Computed values

Within HISS, intermetallic Pt2CuAl [No. 123] is found to have a calculated band gap of 0.0 eV. Within GGA-PBEsol, intermetallic NbCo2Cu [No. 225] (+0.75% biaxial strain in the (001) plane) is found to have a calculated band gap of 0.0 eV. Mg2PbSiSb4 [No. 82] (+0.8% biaxial strain in the (001) plane) was studied in HSE12, where its calculated band gap equals 0.8 eV. ordered Al0.5Ga0.5N [No. 160] (+0.8% biaxial strain in the (0001) plane) was studied in r²SCAN, where its calculated band gap equals 3.0 eV. Within GW (G0W0@PBE), HgSb2Se2Cl2 [No. 12] is found to have a calculated band gap of 1.5 eV. FeF4 [Cmmm] (+0.75% uniaxial strain along [100]) was studied in r2SCAN+rVV10 (remark: not the ground state; doubtful: two programs disagree under rVV10), where its calculated band gap equals 0.9 eV. Within DFT-LDA, intermetallic HfTaWMo [No. 47] (on the lattice of TiTaWMo) is found to have a calculated band gap of 0.0 eV. LaAlCO [No. 186] was studied in SCAN, where its calculated band gap equals 1.6 eV. cesium lutetium indium fluoride (CsLuInF7) [No. 38] was studied in DD-r2SCANH, where its calculated band gap equals 10.2 eV. Within GGA-PBEsol, Rb2KCl3 [P-3m1] (on the lattice of Rb2KBr3) is found to have a calculated band gap of 4.6 eV. Within HLE16, RbAsCl2F2 [No. 5] is found to have a calculated band gap of 4.9 eV. Within r2SCANh, CuInAl2Ga2O8 [Imm2] is found to have a calculated band gap of 0.9 eV. titanium(IV) oxide (TiO2) [No. 14] (on the lattice of HfO2) was studied in HSE (remark: doubtful: a control may not isolate what it is meant to, or may not be quite as described), where its calculated band gap equals 4.1 eV. Experiment gives unstrained TiO2 (phase not stated) a band gap of 3.0 eV (bulk). silver aluminum gallium oxide (Ag3AlGa2O6) [No. 12] (+2% uniaxial strain along [001]) was studied in DFT-LDA, where its calculated band gap equals 0.8 eV. Ag5Y [P4/mmm] (on the lattice of Mg5Y) was studied in HSE, where its calculated band gap equals 0.0 eV. Within LC-ωPBE, 6H-carborundum (-0.5% biaxial strain in the (10-10) plane) is found to have a calculated band gap of 7.8 eV. Measurements on unstrained SiC (6H, P63mc) find a band gap of 3.0 eV (300 K). 3R-tantalum(IV) selenide was studied in LDA (VWN), where its calculated band gap equals 0.0 eV. In experiments on TaSe2 (R3m), the band gap is 0 eV (a metal, no gap). ordered AlP0.4As0.6 [No. 119] was studied in HSE, where its calculated band gap equals 2.1 eV. Within GGA-PBEsol, B1 scandium monoselenide (-0.75% biaxial strain in the (110) plane) is found to have a calculated band gap of 0.0 eV. BaMg2P2O8 [No. 148] was studied in GW (G0W0@HSE06), where its calculated band gap equals 8.8 eV. sodium tin hydride (NaSnH) [No. 11] was studied in GGA-PBEsol, where its calculated band gap equals 0.0 eV. Within DD-r2SCANH, K2PtS2 [Cmc21] (at 3 GPa) is found to have a calculated band gap of 3.0 eV. Sc3Se2SF3 [No. 155] was studied in optPBE-vdW, where its calculated band gap equals 1.1 eV. intermetallic Zn2ScSn [No. 123] was studied in HSE, where its calculated band gap equals 0.0 eV.